First-principles data

rSCAN run on trigonal VW3Se4Te4 (P3m1, No. 156) finished: DOS within ~0.4 eV of E_F = 0.129 states/eV per atom, spin polarisation near the Fermi level = -3.70 %, maximum site-projected spin moment = 1.046 Bohr magnetons
DFT (PBEsol) run on rhombohedral Fe4Rh (R-3m, No. 166) finished: maximum site-projected spin moment = 2.694 Bohr magnetons
DFT (PBE) run on tetragonal Mn5Mg2GeC2 (P4/mbm, No. 127) finished: maximum site-projected spin moment = 1.740 Bohr magnetons
DFT (PBEsol) run on rhombohedral SrBa2P2O8 (R-3m, No. 166) finished: V/N = 13.9 Å^3/atom
DFT (PBE) run on rhombohedral MnRu4 (R-3m, No. 166), at 4.5 GPa finished: net spin moment = 0.23 μB/atom
DFT (PBEsol) run on WMoO6 (I4/mmm), at 7.5 GPa (remark: doubtful: the gap is so narrow that the bands may be inverted) finished: harmonic mean of the directional hole effective masses = 1.772 m_e
SevenNet-0+D3(BJ) (machine-learned potential) run on monoclinic ordered CuGa0.5Al0.5O2 (C2/m, No. 12) finished: enthalpy of formation = -1.75 eV atom⁻¹
PET-OMat-S (machine-learned potential) run on Ga (C2/c) (remark: doubtful: it relaxed to a cell whose proportions differ from the given one's by over 8%) finished: V/N = 19.3 Å^3/atom [experimental value: volume = 18.54 Å³/atom (248 K, diffraction)]
DFT (PBEsol) run on tetragonal SrHfO3 (strontium hafnate) (P4/mbm, No. 127), biaxially strained by -4.5% in the (110) plane, cell otherwise fixed finished: mean NN distance = 2.101 Å, minimum distance from O to its nearest neighbors = 1.977 Å, distance from O to its farthest first-shell neighbor = 2.069 Å
DFT (PBEsol) run on trigonal ordered Mg0.375Cd0.625 (P3m1, No. 156), under uniaxial strain of +1.5% in the [1-100] direction finished: mean strain normal to the load axis = -0.450 %
DFT (PBEsol) run on orthorhombic ordered Sr0.5Ca0.5TiO3 (Cmcm, No. 63) finished: theoretical minimum direct band gap = 2.129 eV
r2SCAN meta-GGA run on γ-germanium nitride finished: conduction-band effective mass = 0.38 m_e
PET-OMat-S (machine-learned potential) run on orthorhombic Al3Ru3Ta2 (Pmmm, No. 47) finished: V/N = 15.2 Å^3/atom
LAK run on orthorhombic ordered PbSnSTe0.5Se0.5 (Pmm2, No. 25) (remark: doubtful: it includes the strain energy of another functional's geometry) finished: enthalpy of formation = -0.48 eV atom⁻¹
r2SCAN meta-GGA run on hexagonal ZrHf5N6 (P-6m2, No. 187), at 4 GPa finished: change in cell volume = -1.368 %
HSE06@PBE run on low-temperature lithium arsenate, under uniaxial strain of +2.4% in the [001] direction, other dimensions fixed finished: theoretical band gap = 6.07 eV
PET-OMat-S+D3(BJ) (machine-learned potential) run on rhombohedral ordered Sc0.5In0.5N (R-3m, No. 166), biaxially strained by +1.5% in the (0001) plane, cell otherwise fixed finished: min. optical phonon freq. at Γ (imag. as negative) = 135.2 cm-1
DFT (PBEsol) run on orthorhombic InCd2AgS4 (Pmn21, No. 31), in the unit cell of AgCd2GaS4 finished: mean NN distance = 2.442 Å, average of the 4 shortest interatomic distances from the In site = 2.431 Å
RPBE run on rock-salt lithium bromide (Fm-3m, No. 225) finished: V/N = 22.1 Å^3/atom [experimental value: volume = 20.81 Å³/atom (diffraction)]
PW91 run on rhombohedral ordered In0.5Ga0.5AlO3 (R3, No. 146) finished: theoretical minimum direct band gap = 3.114 eV
MS2 run on trigonal ordered Ga0.5Al0.5As (P3m1, No. 156) finished: theoretical minimum direct band gap = 1.232 eV
r2SCAN meta-GGA run on orthorhombic V2SrP2O10 (Fdd2, No. 43) finished: net spin moment = 0.13 μB/atom
DFT (PBEsol) run on Cr3TaCN3 (P3m1), +0.8% uniaxial strain along [0001] (remark: without LO-TO splitting) finished: highest optical phonon frequency at Γ = 743 cm-1
PBE+D3(BJ) run on NbReS3Se (P3m1) finished: calculated density = 6.805 g/cm^3, mean NN distance = 2.445 Å, a-axis lattice constant = 3.292 Å, unit cell dimension c = 11.81 Å, average of the 6 shortest interatomic distances from the Re site = 2.397 Å
DFT (PBE) run on tetragonal SnCuBaTe4 (I-4, No. 82) finished: enthalpy of formation = -0.50 eV atom⁻¹
DFT-LDA run on rhombohedral MgSiO3 (magnesium metasilicate) (R32, No. 155) (remark: doubtful: it includes the strain energy of another functional's geometry) finished: enthalpy of formation = -3.07 eV atom⁻¹ [experimental value: MgSiO3 (enstatite, Pbca): formation enthalpy = -1548.9 kJ/mol, or -3.2107 eV/atom (298 K)]
r2SCAN meta-GGA run on orthorhombic VTi2TaSi4 (Pmmm, No. 47) finished: DOS within ~0.2 eV of E_F = 0.489 states/eV per atom
DFT (PBE) run on tetragonal Co8Ta3Ti (P-4m2, No. 115) (remark: doubtful: it includes the strain energy of another functional's geometry) finished: enthalpy of formation = -0.18 eV atom⁻¹
PBE+D3(BJ) run on hexagonal ordered In0.5Ga0.5Se0.5Te0.5 (P-6m2, No. 187), at 4 GPa finished: min. optical phonon freq. at Γ (imag. as negative) = 27.23 cm-1
PET-OMAD-S (machine-learned potential) run on hexagonal molybdenum phosphide, under uniaxial strain of +1.6% in the [0001] direction finished: E_strained − E_unstrained = 3.013 meV atom⁻¹, tension-positive uniaxial stress = 4.314 GPa
DFT-LDA run on R8 Si (R-3) (remark: doubtful) finished: polycrystalline shear modulus in the Voigt-Reuss-Hill approximation = 61.62 GPa, Young's modulus (Voigt–Reuss–Hill average) = 148.6 GPa, ν_VRH = 0.206, Vickers hardness H_V from an empirical formula = 9.305 GPa, v_L (polycrystal) = 7.920 km s⁻¹, transverse sound velocity v_t of the polycrystalline aggregate = 4.820 km s⁻¹ [experimental value: Si (Fd-3m): shear modulus = 68.1 GPa (isotropic-solid value), Young's modulus = 161 GPa (polycrystal, polysilicon), longitudinal speed of sound = 9.04 km/s, transverse speed of sound = 5.35 km/s (298 K, isotropic average from elastic moduli); Si (amorphous): Knoop hardness = 1183 kgf/mm², or 11.6 GPa; Si (cubic, Fd-3m): Poisson's ratio = 0.28]
r2SCAN meta-GGA run on hexagonal close-packed titanium, under uniaxial strain of +0.5% in the [1-100] direction (remark: doubtful) finished: mean Fermi speed = 2.946 10⁵ m/s